We ran DFT-PBEsol on Al2 Te3 (I41md) and found that its average volume per atom is 34.6 Å^3/atom.
We ran optB88-vdW on half-Heusler YNiBi (-2% isotropic strain within the (001) plane) and found that its average volume per atom is 22.0 Å^3/atom.
We ran PET-OMAD-S+D3(BJ) (machine-learned potential) on Ag2 S4 Sn1 Sr1 (I222) (uniaxial strain ε = -2.4% along [010]) and found that its average volume per atom is 21.7 Å^3/atom.
When Ga2 Mn7 O6 (C2/m) is calculated with DFT (r2SCAN), the average volume per atom is 12.3 Å^3/atom.
When TaNbO4 (Pmn21) is calculated with DFT (r2SCAN), the average volume per atom is 11.8 Å^3/atom.
We ran DFT-PBEsol on Ag1 Au2 Ca1 In3 Y2 (Amm2) and found that its average volume per atom is 22.4 Å^3/atom.
We ran DFT (r2SCAN) on BaCa2Sc4O9 (R-3m) and found that its average volume per atom is 13.9 Å^3/atom.
We ran DFT (r2SCAN) on Al3 Cu2 Ir1 (P-3m1) and found that its average volume per atom is 13.1 Å^3/atom.
We ran DFT (r2SCAN) on O4 Si1 Sn1 (Cc) and found that its average volume per atom is 16.3 Å^3/atom.
As measured, YAs (Fm-3m) has a volume of 24.21 Å³/atom (diffraction). When rock-salt YAs (Fm-3m) is calculated with DFT (LDA), the average volume per atom is 23.2 Å^3/atom.
We ran HSE06+D3 on C4H4S2 (P21) and found that its average volume per atom is 15.1 Å^3/atom.
When Ba1 Ni1 P4 Pd1 (I-4m2) is calculated with DFT (r2SCAN), the average volume per atom is 18.7 Å^3/atom.
We ran r2SCAN+D3(BJ) on Ti2S3Se (Pm) and found that its average volume per atom is 19.8 Å^3/atom.
When Ga1 In3 P4 (I-42m) is calculated with DFT (r2SCAN), the average volume per atom is 24.2 Å^3/atom.
When Ge1 Si5 V3 (I4mm) is calculated with DFT (r2SCAN), the average volume per atom is 12.9 Å^3/atom.
When Ge1 Hf1 Si1 W1 (P21/m) is calculated with DFT (r2SCAN), the average volume per atom is 16.2 Å^3/atom.
When Ge2 Mg1 (R-3m) is calculated with DFT-PBEsol, the average volume per atom is 20.6 Å^3/atom.
When V5PtC2 (Immm) is calculated with DFT-PBEsol, the average volume per atom is 11.2 Å^3/atom.
When Ba6 C8 Co1 Fe1 (P-1) is calculated with PET-OMat-S (machine-learned potential), the average volume per atom is 21.5 Å^3/atom.
When Ca2MgPt4Al3 (P-4m2) is calculated with DFT-PBEsol, the average volume per atom is 18.6 Å^3/atom.
We ran DFT (r2SCAN) on Ge1 In2 O6 Zn1 (R3) (uniaxial strain ε = -2.4% along [0001]) and found that its average volume per atom is 11.1 Å^3/atom.
When O3 Sb2 (Fd-3m) at ambient pressure is measured, the volume is 17.10 Å³/atom (diffraction). We ran DFT-PBEsol on O3 Sb2 (P63mc) (under 4 GPa) and found that its average volume per atom is 13.1 Å^3/atom.
We ran OFR2 on NbCu2Al (P4/mmm) and found that its average volume per atom is 13.6 Å^3/atom.
In the lab, C12H6N2O2S (P21/c) shows a volume of 10.99 Å³/atom (120 K, diffraction). We ran r2SCAN+D4 on C12H6N2O2S (P21/c) and found that its average volume per atom is 10.8 Å^3/atom.